Simulation summary

At the HSE06 level, orthorhombic Ta1 W5 (space group Cmmm, No. 65) (-3.6% [001] uniaxial strain) shows a calculated band gap of 0.00 eV.
In experiments on Mg1 O3 Sn1 (phase not stated), the optical gap is 3.38 eV (film, direct allowed, spray-deposited from 1:1 Mg:Sn solution, annealed at 500 C, Tauc plot). According to HSE06, monoclinic Mg1 O3 Sn1 (space group C2/m, No. 12) has a calculated band gap of 3.92 eV.
In the lab, As2 Ru2 Sr1 (I4/mmm) shows a band gap of 0 eV (a metal, no gap). According to LDA, tetragonal As2 Ru2 Sr1 (space group I4/mmm, No. 139) has a calculated band gap of 0.00 eV.
At the HSE06 level, rhombohedral Ca1 Ga1 Ir1 Mg1 (space group R3m, No. 160) shows a calculated band gap of 0.00 eV.
According to HSE06, monoclinic Al2 Ga2 In1 P3 Sb2 (space group Cm, No. 8) has a calculated band gap of 0.72 eV.
At the GW (G0W0@HSE06) level, tetragonal Mo1 S4 Sn1 (space group I-4, No. 82) (cell parameters taken from HfSnS4) (remark: doubtful) shows a calculated band gap of 0.63 eV.
According to evGW0@r2SCAN, tetragonal Cu3 P1 S4 (space group I-42m, No. 121) has a calculated band gap of 1.84 eV.
According to LAK, MgPd2Al (space group P4/mmm) has a calculated band gap of 0.00 eV.
According to HSE06, cubic Cd4 Ge1 O8 Si1 (space group F-43m, No. 216) (cell parameters taken from Zn4SiGeO8) has a calculated band gap of 3.93 eV.
According to HSE06, monoclinic Be2 P3 Sb1 Si2 (space group C2, No. 5) has a calculated band gap of 1.37 eV.
According to GW (G0W0@r2SCAN), monoclinic In1 N6 Y5 (space group P2/m, No. 10) has a calculated band gap of 1.28 eV.
At the optB86b-vdW level, tetragonal Ge1 Ru2 Si1 Y1 (space group I4mm, No. 107) (+1% isotropic strain within the (001) plane) shows a calculated band gap of 0.00 eV.
At the HSEsol level, ScZr4 (space group I4/m) shows a calculated band gap of 0.00 eV.
At the HISS level, tetragonal Al1 Cu2 In1 S4 (space group I-4, No. 82) shows a calculated band gap of 2.78 eV.
According to r2SCAN+D3(BJ), orthorhombic Se1 Te2 (space group Pnnm, No. 58) has a calculated band gap of 0.42 eV.
According to HSE06, rhombohedral Bi1 Hg1 P1 (space group R3m, No. 160) has a calculated band gap of 0.00 eV.
According to HSE06, monoclinic Ga4 P1 Sb3 (space group Cm, No. 8) (ε_biax = -2.4% in the (001) plane, all other strains zero) (remark: doubtful) has a calculated band gap of 0.23 eV.
At the HISS level, rhombohedral As1 Ga4 P1 Sb2 (space group R3m, No. 160) (at 6 GPa) (remark: doubtful) shows a calculated band gap of 0.68 eV.
According to OFR2, orthorhombic C1 N1 Ta1 Ti3 (space group Imm2, No. 44) has a calculated band gap of 0.00 eV.
According to LDA+SOC, tetragonal Au1 Pd3 Zn4 (space group P4/mmm, No. 123) has a calculated band gap of 0.00 eV.
According to DSH, triclinic Al4 Br4 S2 Se1 Te1 (space group P1, No. 1) has a calculated band gap of 5.14 eV.
According to optB86b-vdW, WMoC (space group P-3m1) has a calculated band gap of 0.00 eV.
At the PBEsol+SOC level, orthorhombic Co1 Lu1 Zn1 (space group Imma, No. 74) (cell parameters taken from ScCoZn) shows a calculated band gap of 0.00 eV.
At the evGW0@r2SCAN level, tetragonal Al1 B4 N5 (space group I-4m2, No. 119) (-1% [110] uniaxial strain) shows a calculated band gap of 4.65 eV.